Computed values

## Ga5AlP3N3 [Cm]
PBEsol+D3 results
remark: doubtful: it includes the strain energy of another functional's geometry
excess enthalpy over a mechanical mixture of Cm Ga5AlN6 and Cm Ga5AlP6: 158.0 meV atom⁻¹

## Ta4As3P [C2], Ge-for-As substitution (site 2 of 2), 1 of 12 replaced
PET-OMAD-S (machine-learned potential) results
ΔE_sub: 0.65 eV

## Ga5PAs2Sb2 [Imm2], (100) surface, 6.3 Å film
PBE results
γ_surf: 0.54 J/m2

## TaW, (010) film, about 12 Å thick ({110} on the underlying cubic axes), with Mo for the outermost Ta
LDA results
electron work function: 4.84 eV

## MgCdZnO3 [P3m1], (11-20) surface, 5.0-Å-thick slab
PBEsol results
computed E_gap: 1.53 eV

## TlSe-type thallium indium diselenide
HSE06@PBE results
computed minimum direct band gap: 0.912 eV
experiment: smallest direct gap 1.36 eV (TlSe type, single crystal, forbidden direct transition fit, optical absorption)

## Fe2CoPd [P4/mmm], (110) surface, 7.6-Å-thick slab
PBEsol results
electron work function: 4.78 eV

## α-quartz silica
PBE0@PBE results
computed E_gap: 8.44 eV
experiment: band gap 8.9 eV (α-quartz)

## Al2PAs [Pmc2_1]
GW (G₀W₀@PBE) results
computed E_gap: 2.40 eV

## Ge2SSe [P2_1/m], 2D sheet, 1 ML
rev-vdW-DF2 results
cleavage energy: 0.50 J/m2

## A15 Nb3In
LDA results
cell volume per atom: 17.7 Å³/atom
experiment: volume 18.64 Å³/atom (diffraction)

## MgMn4O6 [P-1], Cr-for-Mn substitution (site 1 of 2), 1 of 12 replaced
r²SCAN+rVV10 results
remark: doubtful: it includes the strain energy of another functional's geometry
ΔE_sub: 0.19 eV